Calculated properties

CdHgBr4 (C2/m) / PBE+D3(BJ) / min. optical phonon freq. at Γ (imag. as negative): 34.43 cm⁻¹ / average high-frequency dielectric constant: 4.647 / mean long-wavelength refractive index: 2.156
TlGaBi₂ (P4/mmm) / PET-MAD-S 1.6 (machine-learned potential) / atomic volume: 29.4 Å3/atom
SrHg (Cmcm) / MACE-MPA-0 (machine-learned potential) / atomic volume: 34.6 Å3/atom; vs measured: SrHg (Pm-3m): volume = 30.16 Å³/atom (diffraction)
Zn₃GaAlO₆ (R3m), [0001] axis strained uniaxially by +3% / GGA-PBEsol / effective mass of electrons: 0.21 m_0
MnCoTe₂S₂ (Pm), (001) plane strained biaxially by +1.2% / PET-OMat-S (machine-learned potential) / atomic volume: 18.1 Å3/atom
CdSn3O4 (Cm) / GGA-PBE / mean bond length between the Sn site and its 4 nearest neighbours: 2.404 Å
Li₅Sn₂Ni₅O₁₂ (C2) / PBE+U / E_form: -1.77 eV/atom
TaNb (Pm-3m) / GGA-PBE / E_form: 0.00 eV/atom
Co₄N (tetracobalt nitride) (Pm-3m), applied [001]–[110] shear of +3.38% / GGA-PBE / average nearest-neighbor distance: 2.014 Å / minimum first-shell coordination distance d_min of N: 1.866 Å / maximum first-shell N–neighbour separation r_max: 1.866 Å
CaMoO₃ (Cmcm), (001) plane strained biaxially by -1.5% / GGA-PBEsol / maximum first-shell Ca–neighbour separation r_max: 2.517 Å / strain component in the direction normal to (001): 0.645 %
CSi₃ (P3m1), [0001] axis strained uniaxially by +1.2% / Tersoff (force field) / atomic volume: 14.6 Å3/atom
Bi₂Te₂S, free-standing 2D crystal, uniaxial Δa/a0 = +3.6%, with a the shortest lattice vector / r²SCAN / ionization potential (IP): 5.78 eV
SiGe₂C (P-4m2), [100] axis strained uniaxially by +1.5% / GGA-PBEsol / N(E) within ~0.2 eV of EF: 0.074 states/eV per atom / E_strain: 1.864 meV/atom / tension-positive uniaxial stress: 2.508 GPa
GaAlSb2 (R3m) / r²SCAN / calculated lowest direct bandgap: 0.486 eV
HfTa₂C₃ (P-3m1) / revPBE / N(E) within ~0.4 eV of EF: 0.283 states/eV per atom
CaSrTi₂O₆ (Amm2) / LDA / calculated lowest direct bandgap: 2.319 eV